First-principles data

crystal; symmetry; case; method; remark; result; measured
FeMnNi6; No. 123; (001) biaxial strain, ε_∥ = +1%, ε_⊥ = 0; PET-OMat-S (machine-learned potential); -; "E_strained − E_unstrained 2.639 meV atom⁻¹; mean in-plane stress σ_∥ (positive = tensile) 3.742 GPa"; -
C2TaTi; No. 166; -; PET-OMat-S (machine-learned potential); -; volume 11 A^3/atom; -
CdSe2Zn; No. 160; -; DFT-PBEsol; -; E_f -0.6 eV atom⁻¹; -
HfO4Zr; No. 115; -; DFT-PBE; doubtful; static k value 138; Hf0.5Zr0.5O2 (alloy): static permittivity 61 (10 nm film, 1 kHz, zero bias, oxygen-deficient (0.1 s ozone dose), mixed orthorhombic/tetragonal, small-signal capacitance)
BN; -; sheet; MACE-MPA-0 (machine-learned potential); without LO-TO splitting; maximum zone-center phonon frequency (no LO-TO splitting) 747 cm^-1; -
As2In3P; No. 44; -; DFT (LDA); doubtful; "isotropic shear modulus μ (Hill approximation) 27.46 GPa; E_Hill 71.94 GPa; VRH Poisson's ratio 0.310; empirical-model Hv 4.147 GPa; longitudinal wave velocity of the polycrystalline aggregate 4.278 km/s; polycrystalline transverse sound velocity 2.246 km/s"; -
Al2AsP; No. 160; -; GFN1-xTB (tight binding); -; "isotropic shear modulus μ (Hill approximation) 33.58 GPa; E_Hill 86.63 GPa; E − E(Cm) -3.45 meV atom⁻¹; VRH Poisson's ratio 0.290; empirical-model Hv 5.071 GPa; longitudinal wave velocity of the polycrystalline aggregate 6.056 km/s"; -
TlPbI3; Pm-3m; -; rSCAN; -; hole effective mass m_h* harmonically averaged over directions 0.136 m0; -
W2MoCrC4; Cm; -; DFT (r2SCAN); -; E_f -0.1 eV atom⁻¹; -
Cu4AlSi; P-6m2; -; SevenNet-0 (machine-learned potential); -; "isotropic shear modulus μ (Hill approximation) 11.20 GPa; E_Hill 32.65 GPa; single-crystal elastic constant C11 180.0 GPa; single-crystal elastic constant C12 139.1 GPa; single-crystal elastic constant C13 87.49 GPa; single-crystal elastic constant C33 186.3 GPa"; -
BiSbSe3; No. 160; at a pressure of 8 GPa; DFT (r2SCAN); -; change in cell volume -12.14 %; -
Fe2Ni2Pt; No. 8; -1.5% equibiaxial strain in (001); DFT-PBEsol; -; "length of lattice vector a 8.295 Å; b-axis length 2.565 Å; cell parameter along the c axis 6.287 Å; calculated density 12.08 g cm⁻³; average nearest-neighbor distance 2.473 Å; min. Ni–1NN distance 2.449 Å"; -
FeNi; No. 221; -; DFT-PBE; -; "electronic density of states near the Fermi level (within about 0.2 eV) 1.536 states/eV per atom; average electron speed at the Fermi level 2.725 10⁵ m/s; electron spin polarization in an energy window around E_F -77.99 %; max. atomic spin moment m_s 2.730 Bohr magnetons"; FeNi (alloy, Fm-3m): ordered moment 2.6 μB (for Fe, neutron diffuse scattering)
α-quartz SiO2; P3221; +3.6% biaxial strain in the (0001) plane; GW (G0W0 from PBEsol); -; calculated energy gap 8.7 eV; unstrained SiO2 (quartz, P3121): band gap 9.0 eV (approximate)
Ge2Pd6Si; No. 174; -; DFT-PBE; -; "length of lattice vector a 6.680 Å; cell parameter along the c axis 3.534 Å; calculated density 9.870 g cm⁻³; average nearest-neighbor distance 2.503 Å; min. Pd–1NN distance 2.445 Å; largest Pd–ligand distance in the first coordination shell 3.252 Å"; -
Al3In2NP4; No. 160; -; DFT-PBEsol; -; volume 20 A^3/atom; -